First-principles data

SevenNet-0 (machine-learned potential) predicts that CdCuF$_4$ (space group No. 140) has a volume of 12.9 Å³/atom. Measurements on it find a volume of 12.21 Å³/atom (293 K, diffraction).

PET-OMat-S (machine-learned potential) predicts that YLuV$_2$O$_8$ (space group No. 82) has a volume of 11.9 Å³/atom.

PET-OMat-S (machine-learned potential) gives MoB-type tungsten monoboride a volume of 10.5 Å³/atom. Experimentally, it has a volume of 10.27 Å³/atom (diffraction).

PET-MAD-S 1.6 (machine-learned potential) gives CaZn$_2$Cu$_3$ (space group No. 65) a volume of 15.6 Å³/atom.

DFT (PBEsol) gives B2 HfCo (remark: not the ground state) a volume of 15.3 Å³/atom. When HfCo (Pm-3m) is measured, the volume is 15.84 Å³/atom (diffraction).

MACE-MPA-0 (machine-learned potential) predicts that GeSi3 (space group P3m1) has a volume of 21.2 Å³/atom.

DFT (PBEsol) predicts that cubic BaTiO3 (space group Pm-3m) has a volume of 12.6 Å³/atom. In experiments on it, the volume is 13.61 Å³/atom (diffraction).

PET-OMat-S (machine-learned potential) predicts that In$_3$AlGa$_2$N$_6$ (space group No. 8) has a volume of 13.6 Å³/atom.

PET-OMAD-S+D3(BJ) (machine-learned potential) gives BiSbTe$_3$ (space group No. 160) a volume of 30.5 Å³/atom.

DFT (PBE) predicts that CsK$_3$Ag$_2$SbBi (space group No. 6) has a volume of 38.4 Å³/atom.

DFT (PBE) predicts that TaVMo8Ge3Si3 (space group C2) has a volume of 14.8 Å³/atom.

PET-MAD-S 1.6+D3(BJ) (machine-learned potential) predicts that I-AuBr (space group I41/amd) has a volume of 27.8 Å³/atom. Measurements on it find a volume of 27.85 Å³/atom (diffraction).